{"compound": "InAl2NP2", "space_group": "Cm", "method": "r²SCAN", "volume [Å³/atom]": 18.0}
{"compound": "Ca2Co3FeP2Si2", "space_group": "No. 5", "method": "r²SCAN", "volume [Å³/atom]": 14.3}
{"compound": "CoNiPt2", "space_group": "No. 123", "method": "GGA-PBEsol", "volume [Å³/atom]": 12.9}
{"compound": "zircon (O4SiZr)", "system": "-1% biaxial strain in the (110) plane", "method": "rigid-ion Morse (force field)", "volume [Å³/atom]": 10.8, "measured": "unstrained O4SiZr (I41/amd): volume = 10.99 Å³/atom (diffraction)"}
{"compound": "O3ScY", "space_group": "No. 62", "method": "SevenNet-l3i5 (machine-learned potential)", "volume [Å³/atom]": 12.6}
{"compound": "LaN4Sr", "space_group": "No. 5", "method": "r2SCAN+SOC", "volume [Å³/atom]": 15.0}
{"compound": "In3Ga3NAs5", "space_group": "Pmm2", "method": "HISS+SOC", "volume [Å³/atom]": 22.7}
{"compound": "CoPt2NiSi2", "space_group": "R3m", "system": "+1.5% biaxial strain in the (0001) plane", "method": "HSE", "volume [Å³/atom]": 13.5}
{"compound": "Ba4PbO5", "space_group": "I4", "method": "TM", "volume [Å³/atom]": 20.4}
{"compound": "MgPdPtSi", "space_group": "No. 47", "method": "r²SCAN", "volume [Å³/atom]": 14.5}
{"compound": "Al4AsS3", "space_group": "No. 139", "method": "HSE", "volume [Å³/atom]": 17.2}
{"compound": "CaB2TiO6", "space_group": "R-3c", "method": "r²SCAN", "volume [Å³/atom]": 10.5}
{"compound": "Au2NbV", "space_group": "No. 123", "method": "HSE03", "volume [Å³/atom]": 16.3}
{"compound": "CaLi4P2", "space_group": "No. 166", "method": "MACE-MPA-0 (machine-learned potential)", "volume [Å³/atom]": 16.7}
{"compound": "GeO4Zr", "space_group": "No. 65", "system": "-0.8% biaxial strain in the (010) plane", "method": "AM05", "volume [Å³/atom]": 10.9, "measured": "unstrained GeO4Zr (I41/a): volume = 10.41 Å³/atom (diffraction)"}
{"compound": "CoMn8", "space_group": "I4/mmm", "method": "GGA-PBEsol", "remark": "not the ground state; doubtful", "volume [Å³/atom]": 10.3}
{"compound": "Ru3Al5", "space_group": "Amm2", "method": "GGA-PBEsol", "volume [Å³/atom]": 14.1}
{"compound": "RuV7", "space_group": "No. 229", "method": "r2SCAN-L", "volume [Å³/atom]": 13.3}
{"compound": "BaCa4Cd", "space_group": "No. 123", "system": "-3% biaxial strain in the (001) plane", "method": "r²SCAN", "volume [Å³/atom]": 40.5}
{"compound": "Cd4LaY", "space_group": "No. 216", "method": "r2SCAN+SOC", "volume [Å³/atom]": 25.0}
{"compound": "EuInLaZn", "space_group": "No. 44", "method": "HSE", "volume [Å³/atom]": 30.0}
{"compound": "SeOF2", "space_group": "P21/m", "method": "PBEsol+D3", "remark": "doubtful: it relaxed to a cell whose proportions differ from the given one's by over 8%", "volume [Å³/atom]": 13.4, "measured": "SeOF2 (Pca21): volume = 16.44 Å³/atom (diffraction)"}
{"compound": "AlBGaInP4", "space_group": "No. 6", "method": "GFN1-xTB (tight binding)", "volume [Å³/atom]": 20.4}
{"compound": "AuBr6Cs", "space_group": "No. 148", "method": "r2SCAN+D3(BJ)-ATM", "volume [Å³/atom]": 32.4}
{"compound": "BI3", "space_group": "P63/m", "system": "at 2 GPa", "method": "r2SCAN+D3(BJ)", "volume [Å³/atom]": 33.1, "measured": "BI3 (P63/m) at ambient pressure: volume = 38.96 Å³/atom (diffraction)"}
{"compound": "Mg2InHf3Ir6", "space_group": "Immm", "method": "HSE", "volume [Å³/atom]": 16.2}
{"compound": "C2CuLa", "space_group": "No. 63", "method": "PET-OMat-S (machine-learned potential)", "volume [Å³/atom]": 14.0}
{"compound": "AgRh2Y3", "space_group": "No. 123", "system": "+1.5% biaxial strain in the (001) plane", "method": "r²SCAN", "volume [Å³/atom]": 21.5}
{"compound": "In2S3", "space_group": "No. 166", "method": "rVV10", "remark": "doubtful: it relaxed to a cell whose proportions differ from the given one's by over 8%", "volume [Å³/atom]": 23.1, "measured": "In2S3 (R-3c): volume = 21.83 Å³/atom (diffraction)"}
{"compound": "CdMgS2", "space_group": "No. 160", "method": "GGA-PBEsol", "volume [Å³/atom]": 23.6}
{"compound": "Heusler Co2FeGe", "space_group": "No. 225", "method": "MS-PBEl", "volume [Å³/atom]": 11.6}
{"compound": "AgZn2Al", "space_group": "Pmmn", "method": "r2SCAN+rVV10", "volume [Å³/atom]": 15.2}